## LiNbO3-type MgTiO3 in R3c, no. 161, +1% uniaxial deformation along [11-20]
DFT-LDA results
cell volume per atom: 10.0 A^3/atom
measured: unstrained MgTiO3 (R-3): volume 10.26 Å³/atom (diffraction)

## CaSiO2S in P4mm
GGA-PBEsol results
cell volume per atom: 13.2 A^3/atom

## Cs5AuO2Se in P4/mmm, no. 123
OFR2 results
cell volume per atom: 36.2 A^3/atom

## AuGaSn in F-43m, no. 216
PET-OMAD-S (machine-learned potential) results
cell volume per atom: 21.8 A^3/atom

## GaIn4P2As3 in Imm2, no. 44
PET-MAD-S 1.6 (machine-learned potential) results
cell volume per atom: 26.2 A^3/atom

## Sc2AsBi in P63/mmc, no. 194, P = 1.5 GPa
HSE06 hybrid DFT results
cell volume per atom: 23.2 A^3/atom

## SrNb2Pt2 in I4/mmm, no. 139
vdW-DF3-opt2 results
cell volume per atom: 21.4 A^3/atom

## SrCa5P3At3 in Cm
GGA-PBEsol results
cell volume per atom: 30.5 A^3/atom

## BaMgCu in P4/nmm, no. 129
HSE12s results
cell volume per atom: 31.9 A^3/atom

## In2AlGaTeSe3 in Cm
DFT-LDA results
cell volume per atom: 26.0 A^3/atom

## Ta5Rh2 in I4/mmm, no. 139
SevenNet-0 (machine-learned potential) results
cell volume per atom: 17.3 A^3/atom

## Co2Ge in Fm-3m, no. 225
HSE06 hybrid DFT results
remark: doubtful
cell volume per atom: 13.0 A^3/atom

## Li2SrSnSe4 in I-42m, no. 121
GGA-PBEsol results
cell volume per atom: 24.7 A^3/atom

## Ga2AlN3 in I-4m2, -0.75% biaxial strain in the (110) plane
DFT-LDA results
cell volume per atom: 11.0 A^3/atom

## MgAl2Se4 in Fd-3m, no. 227
MACE-MPA-0 (machine-learned potential) results
cell volume per atom: 22.5 A^3/atom

## Na2MgH4 in I4/mmm, no. 139
GGA-PBEsol results
cell volume per atom: 12.2 A^3/atom

## RbAlPH in P63mc, no. 186, biaxial ε∥ = -3%, (0001) plane
SCAN results
cell volume per atom: 20.7 A^3/atom

## LaLuH4 in P4/nmm, 2 + 2 superlattice
optPBE-vdW results
cell volume per atom: 12.8 A^3/atom

## baddeleyite (ZrO2), P = 5 GPa
PET-OMAD-S (machine-learned potential) results
cell volume per atom: 11.2 A^3/atom
measured: ZrO2 (P21/c) at ambient pressure: volume 11.70 Å³/atom (diffraction)

## AgInSeS in I212121, no. 24
DFT-LDA results
cell volume per atom: 24.9 A^3/atom

## LiCa2PSe in P4/mmm
r2SCAN meta-GGA results
cell volume per atom: 26.2 A^3/atom

## MgCuP in F-43m, no. 216
GGA-PBEsol results
cell volume per atom: 16.0 A^3/atom

## AgCu2Br4 in I-4, no. 82
GFN1-xTB (tight binding) results
cell volume per atom: 29.3 A^3/atom

## 2H-WS2 in P63/mmc, no. 194, biaxial ε∥ = -0.75%, (0001) plane
vdW-DF results
cell volume per atom: 19.5 A^3/atom
measured: unstrained WS2 (P63/mmc): volume 17.68 Å³/atom (diffraction)

## CaPbMo2O8 in I-4, no. 82
r²SCAN+rVV10 results
cell volume per atom: 13.7 A^3/atom

## ordered YTe0.5S0.5 in R3m, no. 160
r2SCAN meta-GGA results
cell volume per atom: 25.0 A^3/atom

## BaTaN3 in Cmcm, no. 63
r2SCAN meta-GGA results
cell volume per atom: 17.8 A^3/atom

## ordered Sr1.5Ca0.5Cu in P4/mmm, no. 123
DFT-LDA results
cell volume per atom: 30.0 A^3/atom

## BaIr2As2 in I4/mmm, no. 139
HSE06 hybrid DFT results
cell volume per atom: 21.2 A^3/atom

## ordered CdSe0.25Te0.75 in I-42m, no. 121
PET-OMAD-S (machine-learned potential) results
cell volume per atom: 32.6 A^3/atom

## YCuIn in P63/mmc, no. 194
SCAN+rVV10 results
cell volume per atom: 21.1 A^3/atom

## Ba2AuP in R-3m, no. 166
MACE-MPA-0 (machine-learned potential) results
cell volume per atom: 37.6 A^3/atom